Calculated properties

compound  space group  expt.  theory  volume [Å³ per atom]
LaMg2Ag2  I4/mmm  -  r2SCAN meta-GGA  24
D022 TaGa3  -  volume = 16.05 Å³/atom (diffraction)  GGA-PBE  16
CuInBr4  P-42c  -  r²SCAN+rVV10  30
Zr2TiSnO8  No. 3  -  HSE06 hybrid DFT  12
SrCdAsH  No. 156  -  HSE06 hybrid DFT  22
MgIn2F4  No. 139  -  r²SCAN+rVV10  16
HfS2I2  No. 12  -  r²SCAN+rVV10  31
Hf2PoO6  No. 162  -  r2SCAN meta-GGA  13
KNaH2  No. 227  -  rev-vdW-DF2  18
K2Li2TiSe4  No. 13  -  r2SCAN meta-GGA  26
Sr3OI3Cl  No. 2  -  r²SCAN+rVV10  32
Li2Sr2As2Te  No. 166  -  GGA-PBE  26
NaB2P2  No. 25  -  r2SCAN meta-GGA  17
YPdGe2  No. 71  -  r2SCAN meta-GGA  19
SrCd4Al  No. 65  -  GGA-PBEsol  23
GaBrCl  No. 12  -  r²SCAN+D4  29